Benchmark for SrCr10O15 (Cmce)

Volume. Calculations give 10.48 Å³/atom with r²SCAN+U and 10.36 Å³/atom with r²SCAN. Measurements give 10.18 Å³/atom (diffraction).